monoclinic Al₂SSe₂ in C2/m, monoclinic / DFT-r2SCAN / lowest q = 0 optical phonon frequency ν_opt (minus sign if imaginary) 15.16 cm^-1
trigonal SnGeTiO₆ in P312, trigonal, at the lattice parameters of SnGeSiO₆ / GW (G0W0@PBEsol) / calculated minimum direct band gap 5.270 eV
Mg2In in P-62m / vdW-DF2 / cell volume per atom 25 Å³/atom
trigonal SrRu₂O₆ in P3̄1m, trigonal, -4.5% biaxial (0001) strain at constant perpendicular cell length / DFT-HSE06 / calculated minimum direct band gap 0.441 eV / ΔE vs. the undeformed cell 66.35 meV/atom / average in-plane normal stress (+ tensile, − compressive) -18.31 GPa; vs experimental value: unstrained SrRu2O6 (P-31m): band gap 0.4 eV (single crystal, 10 K, Ru L3 RIXS)
FePd2Cu in P4/mmm / r2SCAN+rVV10 / density of states within about 0.2 eV of the Fermi energy 0.567 states/eV per atom / average band velocity magnitude at EF 5.087 10⁵ m/s / spin polarization near the Fermi level -56.12 % / largest atomic spin magnetic moment 3.350 Bohr magnetons
Sc4As3S in Cmmm, +1% biaxial strain in the (001) plane / DFT-r2SCAN / longest Sc–X distance (X = first-shell neighbor) 2.736 Å / strain perpendicular to the (001) plane -0.575 %
CuIr3 in Cmmm / DFT-PBEsol (remark: without LO-TO splitting) / maximum zone-center phonon frequency (no LO-TO splitting) 220 cm^-1
HfPtPdCu in I-4m2 / DFT-PBEsol / E_f -0.8 eV per atom